Compound  Symmetry  System  Functional  Remark  Result  lab value
AsB3N2  No. 156  fixed B3N2P cell  r²SCAN  -  DOS within ~0.2 eV of EF 0.075 states/eV per atom  -
ordered Rb0.5K0.5O3  No. 12  -  vdW-DF3-opt2  -  DOS within ~0.2 eV of EF 1.510 states/eV per atom  -
Heusler GaNbNi2  -  -  WC  -  DOS within ~0.2 eV of EF 0.613 states/eV per atom; ⟨vF⟩ 3.216 10⁵ m/s  -
TiW  No. 25  -  LDA  doubtful: the average over energy may be far from the value at the Fermi level itself, and can even change the other way  DOS within ~0.2 eV of EF 0.936 states/eV per atom  -
Ta3AuZn2  P4/mmm  on the lattice of Ta3CuZn2  r²SCAN  -  DOS within ~0.2 eV of EF 0.427 states/eV per atom  -
Nb2Pd  No. 140  -0.8% (001) biaxial strain  PBEsol  -  DOS within ~0.2 eV of EF 1.115 states/eV per atom; ΔE vs. the undeformed cell 2.457 meV/atom; mean biaxial stress (tension positive) -3.057 GPa  -
B19 MoRh  No. 51  -  LDA  -  DOS within ~0.2 eV of EF 0.750 states/eV per atom; ⟨vF⟩ 5.192 10⁵ m/s  -
MgPd2Pt  No. 123  +1% (001) biaxial strain  LAK  -  DOS within ~0.2 eV of EF 0.885 states/eV per atom; ⟨vF⟩ 3.880 10⁵ m/s  -
C4SiTaTi2  No. 156  uniaxial strain ε = -1.6% along [0001]  r²SCAN  -  DOS within ~0.2 eV of EF 0.256 states/eV per atom; ΔE vs. the undeformed cell 2.197 meV/atom; axial stress under uniaxial loading (tensile positive) -3.438 GPa  -
PtV  No. 11  fixed VNi cell  revTPSS  -  DOS within ~0.2 eV of EF 0.769 states/eV per atom; ⟨vF⟩ 3.941 10⁵ m/s  -
BiNY2  No. 129  -  HSE06  -  DOS within ~0.2 eV of EF 0.048 states/eV per atom  -
D022-GaMn3  No. 139  +2% [001] uniaxial strain, lateral dimensions fixed  WC  -  DOS within ~0.2 eV of EF 0.748 states/eV per atom; ⟨vF⟩ 2.917 10⁵ m/s; spin polarization ratio near the Fermi energy -57.82 %; largest single-site spin moment (m_max) 3.070 Bohr magnetons  unstrained GaMn3 (I4/mmm): ordered moment = 3 μB (powder, for Mn, neutron diffraction)
Ni2AuGa  P4/mmm  +1.2% biaxial strain in the (001) plane  r²SCAN  -  DOS within ~0.2 eV of EF 0.429 states/eV per atom; ⟨vF⟩ 2.367 10⁵ m/s; ΔE vs. the undeformed cell 1.879 meV/atom; mean biaxial stress (tension positive) 2.020 GPa  -
Al4TaTi3  No. 12  -  HISS  -  DOS within ~0.2 eV of EF 0.469 states/eV per atom  -
NbPd6Ga  P4/mmm  -  LDA  -  DOS within ~0.2 eV of EF 0.203 states/eV per atom  -
AsSc4Se3  No. 65  +3% biaxial (001) strain at constant perpendicular cell length  r2SCAN+rVV10  -  DOS within ~0.2 eV of EF 0.503 states/eV per atom; ΔE vs. the undeformed cell 21.82 meV/atom; mean biaxial stress (tension positive) 5.386 GPa  -